Computed values

r2SCAN predicts that Ti3GaC2 [P63/mmc] has a density ρ of 5.26 g/cm^3, an energy relative to the most stable decomposition products of -9 meV/atom, an atomization energy per atom of 6.27 eV per atom and a D(EF) of 0.28 per eV per atom. HSE06 predicts that Ge2TeS2 [Cc] has a theoretical E_gap of 1.90 eV. Boltzmann equation in r2SCAN+rVV10 gives ordered GaAs0.25P0.75 [Amm2] a wave-like tunneling fraction of the lattice thermal conductivity at 300 K from the Boltzmann transport equation with r2SCAN of 0.24 %, a κL,max/κL,min at 300 K (r2SCAN, BTE) of 1.18, a lattice thermal conductivity along the least conductive direction at 300 K (BTE, r2SCAN) of 44.06 W/m-K, a r2SCAN Boltzmann-equation mean phonon linewidth relative to frequency at 300 K of 0.52 % and an average κ_lat (r2SCAN+vdW, 300 K) of 47.43 W/m-K. HSE06 gives alpha-Ga2O3 [R-3c] (remark: without LO-TO splitting) a maximum zone-center phonon frequency (no LO-TO splitting) of 708 1/cm. Measurements on Ga2O3 (corundum, R-3c) find a highest zone-centre phonon of 686.7 cm⁻¹ (film, Raman scattering).